compound, space group, system, measured, theory, result
Rb₂LiInP₂, Ibam, -, -, r²SCAN+rVV10, average atomic basin volume of rubidium from Bader analysis 29.1 Å³; average atomic basin volume of lithium from Bader analysis 4.0 Å³; average atomic basin volume of indium from Bader analysis 19.9 Å³; average atomic basin volume of phosphorus from Bader analysis 38.8 Å³
BiMgSc2O6, R3, -, -, r2SCAN, minimum scandium–oxygen bond distance d_min 2.07 angstrom; minimum magnesium–oxygen bond distance d_min 2.11 angstrom; minimum bismuth–oxygen bond distance d_min 2.21 angstrom
CaSnS₂F, P4/nmm, -, -, r²SCAN+rVV10, C11 140 GPa; C12 43.7 GPa; C13 34.1 GPa; C33 59.1 GPa; C44 19.4 GPa; C66 44.6 GPa
CaMnF₆, Fm3̄m, -, -, r²SCAN+U, compression modulus 64 GPa
ZrMnGe₂, P4/nmm, -, -, r2SCAN, density of states at the Fermi level 0.36 per eV per atom
Ca₃GaN₃, P2₁/c, -, -, r2SCAN, minimum gallium–nitrogen bond distance d_min 1.94 angstrom; minimum calcium–nitrogen bond distance d_min 2.28 angstrom
LaIrPdSi₂, I4̄m2, -, -, r2SCAN, ωp 3.59 eV; rms Fermi velocity ⟨v_F²⟩^(1/2) 3.51 ×10⁵ m/s; ρ0 × λ 15.1 ×10⁻¹⁶ Ω m²; lowest Drude plasma frequency 3.45 eV; ħω_p (max) 3.65 eV; resistivity–mean free path product along the best axis 14.4 ×10⁻¹⁶ Ω m²
KLiHgTe₂, I4̄m2, -, -, r²SCAN+rVV10, E_f -0.85 eV atom⁻¹
VRh₆Pt₅, Cmmm, -, -, r2SCAN, average atomic basin volume of vanadium from Bader analysis 8.8 Å³; average atomic basin volume of rhodium from Bader analysis 13.8 Å³; average atomic basin volume of platinum from Bader analysis 15.9 Å³
C10H14CdN8O2, P-1, -, "volume 11.07 Å³/atom (293 K, diffraction)", r²SCAN+rVV10, volume 10.0 Å^3/atom
Ca2YRuO6, Pc, -, -, r2SCAN, energy above the convex hull 13 meV/atom; cohesive energy (E_coh) 5.89 eV atom⁻¹; D_calc 4.82 g/cm3
Sc₃AgC, I4/mcm, -, -, r2SCAN, μ_0M_s 0.036 T; degree of spin polarisation at the Fermi energy -15 %
Y₄SiCBi, Cmcm, -, -, r2SCAN, C44 25.1 GPa; C55 69.5 GPa; C66 28.3 GPa
SnTe2, R-3m, 119Sn Mössbauer spectrum, -, r²SCAN+rVV10, Sn isomer shift relative to CaSnO₃ or SnO₂ 1.98 mm/s; quadrupole splitting ΔEQ of Sn -0.12 mm/s; principal EFG component Vzz at the Sn site 1.49 ×10²¹ V/m²; η of the EFG at Sn 0.00
KInSe₂, C2/c, -, -, r²SCAN+rVV10, Bader partial charge averaged over K sites 0.83 e; Bader partial charge averaged over In sites 1.13 e; Bader partial charge averaged over Se sites -0.98 e
Tl4I3F, Immm, -, -, HSE06, theoretical minimum direct band gap 2.22 eV; theoretical energy gap including spin-orbit interaction 1.96 eV; theoretical direct band gap with SOC 1.96 eV
Bi₂Pd₃O₈, C2/m, -, -, r2SCAN, O 2p orbital occupancy per atom 4.9; occupied O 2p band centre relative to the VBM -4.12 eV
Fr₂NbNiS₄, Fddd, -, -, r²SCAN+rVV10, theoretical minimum direct band gap 0.64 eV; theoretical energy gap including spin-orbit interaction 0.61 eV
EuInGe₂O₇, C2, -, -, r2SCAN, volume 13.7 Å^3/atom
Y₂RhSn₂, C2/m, -, -, r2SCAN, compression modulus 87 GPa
K₂NaInP₂, Ibam, -, -, HSE06, theoretical electronic band gap 1.90 eV
V4C3, R-3m, -, -, r2SCAN, minimum vanadium–carbon bond distance d_min 1.99 angstrom
Cu₃ScO₆, Cmmm, -, -, r2SCAN, magnetic moment per atom 0.00 μB per atom
CoFeO(BO₃) warwickite, Pnma, -, -, r²SCAN+U, bulk/shear modulus ratio 2.51; vl 7.44 km/s; transverse acoustic velocity 3.80 km/s; average speed of sound 4.25 km/s; characteristic Debye temperature Θ 593 K; minimum lattice thermal conductivity 1.8 W/m·K